Simulation summary

Calculations on β-NiAl with CHGNet 0.3.0 (machine-learned potential) yield a longitudinal acoustic velocity (polycrystalline average) of 5.655 km/s, a polycrystalline transverse sound velocity of 1.951 km/s and a ΘD (elastic) of 288.2 K.

Calculations on Cu (Fm-3m) with EAM (force field) yield a longitudinal acoustic velocity (polycrystalline average) of 4.753 km/s, a polycrystalline transverse sound velocity of 2.317 km/s and a ΘD (elastic) of 340.4 K. Experiment gives it a longitudinal speed of sound of 5.01 km/s (298 K), a transverse speed of sound of 2.325 km/s (polycrystal, 295 K) and a Debye temperature of 345 K (0 K, from elastic constants).

Calculations on antiperovskite MgCo3C (Pm-3m, cubic) with MACE-MPA-0 (machine-learned potential) yield a longitudinal acoustic velocity (polycrystalline average) of 6.426 km/s, a polycrystalline transverse sound velocity of 3.468 km/s and a ΘD (elastic) of 522.6 K.

Calculations on full-Heusler MnRh2Ti with PET-OMat-S (machine-learned potential) yield a longitudinal acoustic velocity (polycrystalline average) of 5.016 km/s, a polycrystalline transverse sound velocity of 2.131 km/s and a ΘD (elastic) of 294.2 K.